{"compound": "FeIn2S4", "space_group": "Fd-3m", "system": "spins ferromagnetic", "method": "DFT-r2SCAN", "net spin moment [μB per atom]": 0.57}
{"compound": "diindium monoxide", "space_group": "Pn-3m, no. 224", "method": "WC", "near-Fermi-level density of states (DOS, window half-width ≈ 0.2 eV) [states/eV per atom]": 0.511}
{"compound": "TiCd2SiO6", "space_group": "P4/mmm, no. 123", "method": "DFT-PBE", "volume [Å^3/atom]": 10.6}
{"compound": "In2TeS", "space_group": "R-3m, no. 166", "method": "DFT-PBEsol", "near-Fermi-level density of states (DOS, window half-width ≈ 0.2 eV) [states/eV per atom]": 0.469, "⟨v_F⟩ [10⁵ m/s]": 7.537}
{"compound": "ScGe2BiO6", "space_group": "Amm2, no. 38", "method": "SevenNet-0 (machine-learned potential)", "remark": "without LO-TO splitting", "top zone-centre optical mode [cm^-1]": 600}
{"compound": "Al5CuPt", "space_group": "Cm, no. 8", "method": "SevenNet-l3i5 (machine-learned potential)", "remark": "without LO-TO splitting", "top zone-centre optical mode [cm^-1]": 362}
{"compound": "SbTaH8", "space_group": "Pmmm, no. 47", "method": "PBE+D3(BJ)", "computed E_gap [eV]": 0.00}
{"compound": "4H-carborundum", "system": "at a pressure of 7.5 GPa", "method": "DFT-r2SCAN", "volume [Å^3/atom]": 10.0, "experiment": "SiC (R3m) at ambient pressure: volume 10.33 Å³/atom (diffraction)"}
{"compound": "MoWSe6", "system": "nanosheet", "method": "DFT-PBEsol", "avg. NN distance r_NN [angstrom]": 2.380, "thickness excluding van der Waals radii [angstrom]": 7.742, "a [angstrom]": 4.778, "lattice constant b [angstrom]": 4.867, "average distance from the Se site to its first coordination shell [angstrom]": 2.463}
{"compound": "MnNb4Si", "space_group": "P4/mcc, no. 124", "method": "DFT-PBE", "volume [Å^3/atom]": 16.5}
{"compound": "scandium orthoaluminate", "space_group": "R3c, no. 161", "method": "PET-OMat-S (machine-learned potential)", "elastic modulus C44 [GPa]": 96.68, "VRH Poisson's ratio": 0.269, "polycrystalline P-wave velocity [km/s]": 8.808, "aggregate shear-wave velocity V_S [km/s]": 4.951, "Debye temperature from elastic constants [K]": 760.4, "experiment": "ScAlO3 (perovskite, Pnma): longitudinal speed of sound 10.08 km/s (isotropic aggregate value), transverse speed of sound 5.72 km/s (isotropic aggregate value)"}
{"compound": "WMoS4", "space_group": "Cm", "system": "-1.2% biaxial strain in the (100) plane", "method": "r2SCAN+D3(BJ)", "volume [Å^3/atom]": 17.6}
{"compound": "L12 Co3Ta", "system": "+1.5% biaxial strain in (110), no Poisson relaxation", "method": "DFT-PBEsol", "avg. NN distance r_NN [angstrom]": 2.543, "shortest Ta–X distance (X in the first shell) [angstrom]": 2.543, "longest Ta–X distance (X = first-shell neighbor) [angstrom]": 2.582}
{"compound": "Sn2MoS6", "space_group": "C2/m, no. 12", "system": "+2% [100] uniaxial strain", "method": "optB88-vdW", "near-Fermi-level density of states (DOS, window half-width ≈ 0.2 eV) [states/eV per atom]": 0.469, "spin polarization near the Fermi level [%]": 33.20, "highest spin moment of any atom [μB]": 0.455}
{"compound": "Sc3C2Br", "space_group": "P-3m1, no. 164", "system": "in the Sc3C2Cl lattice", "method": "DFT-HSE06", "computed E_gap [eV]": 1.21}
{"compound": "ZnSbS", "space_group": "Pnma", "method": "DFT (LDA)", "volume [Å^3/atom]": 24.5}